DFT results

DFT-PBEsol gives karrooite (magnesium dititanate) (shear strain of +4.5% between the [010] and [001] directions) an E_strained − E_unstrained of 5.679 meV/atom and a shear stress of 3.567 GPa.
HSE06@PBE predicts that beta-K2SO4-type barium orthosilicate (at a pressure of 1.5 GPa) has a computed lowest direct band-gap energy E_dir of 6.704 eV.
DFT-r2SCAN gives W2GeSiO8 (Imm2) a crystal density of 8.336 g/cm^3, a mean nearest-neighbour (NN) spacing of 1.838 angstrom, an a of 6.197 angstrom, a b-axis lattice constant of 6.225 angstrom, a cell length c of 6.160 angstrom and an average nearest-neighbor distance at the 6-coordinate W site of 2.028 angstrom.
DFT-PBEsol predicts that Zn2Cl3Br (P-6m2) has an electron effective mass of 0.22 m_e.
DFT-PBE gives Sn7NiIrMn (#42) an a of 9.493 angstrom, a b-axis lattice constant of 13.29 angstrom and a cell length c of 13.36 angstrom.
DFT-PBE predicts that thiospinel Ni2CuS4 has an E_form of -0.31 eV atom⁻¹.
PBE0@PBE gives HfSnO4 (Cmmm) (+0.5% uniaxial strain along [001]) a computed lowest direct band-gap energy E_dir of 4.622 eV.
B3LYP gives AlScLa2O6 (#123) a computed VBM–CBM gap of 4.83 eV.
DFT (LDA) gives anatase-type zirconium dioxide (#141) (-3% biaxial strain in (110), no Poisson relaxation) an E_strained − E_unstrained of 33.20 meV/atom and a half-trace of the in-plane stress tensor (compression negative) of -13.52 GPa.
In experiments on PtSb (P63/mmc), the volume is 20.20 Å³/atom (diffraction). PET-MAD-S 1.6 (machine-learned potential) predicts that PtSb (#225) has an atomic volume of 21.1 Å3/atom.
DFT-PBE predicts that Al3VO6 (#146) (biaxially strained by -1% in the (0001) plane) has an a of 4.839 angstrom, a cell length c of 13.39 angstrom, a crystal density of 4.181 g/cm^3, a mean nearest-neighbour (NN) spacing of 1.878 angstrom, a shortest O–neighbor distance in the first coordination shell of 1.850 angstrom and a maximum distance from O to its first-shell neighbors of 2.069 angstrom.
vdW-DF predicts that Pd2ZrSrSb2 (#160) (remark: doubtful: the gap is so narrow that the bands may be crossed or inverted) has a computed VBM–CBM gap of 0.13 eV.
DFT-PBEsol gives Sn2GeSiO8 (#65) (biaxially strained by -1% in the (010) plane) a maximum distance from O to its first-shell neighbors of 2.082 angstrom and a strain component in the direction normal to (010) of 0.250 %.
DFT-r2SCAN gives FeTi4S8 (#216) a computed VBM–CBM gap of 0.00 eV.
DFT-PBEsol predicts that LaPIn2O6 (#164) has a computed lowest direct band-gap energy E_dir of 1.917 eV.
PET-MAD-S 1.6 (machine-learned potential) gives GaAlSb2 (Cm) (+2.25% shear strain between [100] and [010]) an E_strained − E_unstrained of 0.937 meV/atom and a shear stress of 0.468 GPa.
DFT-PBE predicts that Ti3MgSr4O10 (#8) (remark: doubtful: it includes the strain energy of another functional's geometry) has an E_form of -2.97 eV atom⁻¹.
DFT-PBEsol gives fluorite hafnium dihydride (#225) (remark: doubtful: the average over energy may be far from the value at the Fermi level itself, and can even change the other way) a near-Fermi-level density of states (DOS, window half-width ≈ 0.2 eV) of 0.401 states/eV per atom.
SevenNet-l3i5 (machine-learned potential) predicts that chalcopyrite MgSiP2 (I-42d) (remark: without LO-TO splitting) has an ω_max(Γ) of 427 cm-1.
DFT-r2SCAN gives FeRuBi2O6 (#146) (remark: doubtful: it includes the strain energy of another functional's geometry) an E_form of -1.27 eV atom⁻¹.
MACE-MPA-0 (machine-learned potential) predicts that VMgO2S (#123) has an atomic volume of 14.9 Å3/atom.
SevenNet-l3i5 (machine-learned potential) predicts that AlInRb6O6 (#8) (remark: without LO-TO splitting) has an ω_max(Γ) of 654 cm-1.
DFT-PBE gives VTi2TaSi4 (#47) (biaxially strained by -3.6% in the (001) plane) an atomic volume of 14.1 Å3/atom.
DFT-PBE predicts that Ca2SrTi3O9 (Amm2) (-1.5% uniaxial strain along [100]) has a reciprocal of the direction-averaged inverse hole effective mass of 1.229 m_e.